{"compound": "MgO₂", "space_group": "Pa3̄, cubic", "experiment": "MgO2 (Pa-3): optical gap = 4.41 eV (nanostructure, UV-Vis absorption)", "method": "ωB97X", "calculated largest spacing between adjacent energy levels near the Fermi level [eV]": 11.96, "calculated gap between the highest occupied and lowest unoccupied levels [eV]": 11.96}
{"compound": "O₆Ta₂Zn", "space_group": "P4₂/mnm, tetragonal", "system": "Te-for-Ta substitution, 1 in 8", "experiment": "undoped O6Ta2Zn (Pbcn): band gap = 4.36 eV", "method": "TASK", "calculated largest spacing between adjacent energy levels near the Fermi level [eV]": 1.772, "calculated gap between the highest occupied and lowest unoccupied levels [eV]": 0.000}